Computed values

SrTiO3 [R3m] by GW (G₀W₀@PBE) -> theoretical minimum vertical band gap 4.144 eV [observed: SrTiO3 (Pm-3m): smallest direct gap 3.85 eV (spectroscopic ellipsometry at room temperature)]